Computed values

Formula, Space group, Case, Method, Remark, Result, experimental value
ordered Ta0.5Nb0.5N, #43, -, PBEsol, -, ρ 11.78 g/cc; avg. NN distance rNN 2.208 angstrom; lattice parameter a 5.858 angstrom; b 11.45 angstrom; cell length c 10.15 angstrom, -
Ga2LuAlO6, #146, +2% strain applied along the [0001] axis, r2SCAN, -, average electron effective mass 0.32 m0, -
rock-salt rubidium chloride, -, "biaxially strained by +3% in the (001) plane, cell otherwise fixed", PBE, -, elastic strain energy 6.852 meV atom⁻¹; ⟨σ∥⟩ (tension positive) 0.884 GPa, -
MnFePdNi, #99, -, PBEsol, -, mean atomic volume 12.5 Å3/atom, -
HfNb3N4, #221, -, WC, -, mean atomic volume 10.8 Å3/atom, -
PbTiO3 (lead titanate), #38, in the PbZrO3 lattice, PBE, -, avg. NN distance rNN 1.975 angstrom; mean Ti-site bond distance (CN = 6) 2.131 angstrom, -
ZrTi2N3, #12, (010)-plane biaxial strain: +2.4%, LDA, -, DOS within ~0.4 eV of EF 0.413 states/eV per atom, -
ZnSiTe3, -, sheet, LDA, -, DOS within ~0.2 eV of EF 0.356 states/eV per atom, -
TiSiO4 (titanium orthosilicate), #216, at a pressure of 4 GPa, PBEsol, -, calculated electronic band gap 4.27 eV, -
ordered BaSn0.5Ge0.5Se2, -, "sheet, in the Ba2SnGeS4 lattice", HSE06@PBE, doubtful, IP 2.77 eV, -
ordered Hf0.5Zr0.5S2, #115, -, LDA, -, ρ 5.664 g/cc; avg. NN distance rNN 2.510 angstrom; lattice parameter a 4.320 angstrom; cell length c 6.253 angstrom; mean first-shell distance at the S site 2.866 angstrom, -
zinc-blende indium phosphide, #216, (001)-plane biaxial strain: -1%, PBE, -, mean atomic volume 26.2 Å3/atom, unstrained InP (F-43m): volume 25.03 Å³/atom (diffraction)
zeta-Nb4C3, -, -1.5% strain applied along the [11-20] axis, PBEsol, "doubtful: the cells may differ in a second way, such as a distortion that only some of them made, so their differences needn't come from the stated change", mean atomic volume 12.1 Å3/atom, -
ZnSnO3, R32, -, PBEsol, -, lowest Γ-point phonon frequency excluding acoustic modes (imaginary reported as negative) 99.04 cm-1, -
ordered Cd0.5Hg0.25Zn0.25Se, #156, -, Stillinger-Weber (force field), -, mean atomic volume 26.4 Å3/atom, -
ScZn2CrO5, #194, -, PBE+U, -, magnetic moment 0.33 μ_B/atom, -
TiSSe, P3m1, -, rev-vdW-DF2, -, formation energy from the elements -1.29 eV per atom, -
Ta3NbC2, Pm, -, WC, -, DOS within ~0.4 eV of EF 0.331 states/eV per atom, -
ordered Ba0.5Sr0.5TiO3, #38, -, PBE, -, ρ 5.359 g/cc; avg. NN distance rNN 2.068 angstrom, -
ZrC12, Fm-3m, on the lattice of ZrB12, RPBE, -, DOS within ~0.4 eV of EF 0.483 states/eV per atom, -
InTe (indium monotelluride), -, sheet, LAK, -, CBM depth below vacuum 3.95 eV, -
Li2TaSbO6, #83, at a pressure of 12 GPa, PBEsol, -, calculated electronic band gap 2.02 eV, -
Pt2CuIn, #123, -, PBE, -, DOS within ~0.2 eV of EF 0.267 states/eV per atom; avg. Fermi velocity vF 6.278 10⁵ m/s, -
AuCuSn2, Imm2, -1.5% uniaxial strain along [010], optB88-vdW, -, "DOS within ~0.2 eV of EF 0.344 states/eV per atom; elastic strain energy 1.553 meV atom⁻¹; σ (uniaxial, tension positive) -1.589 GPa", -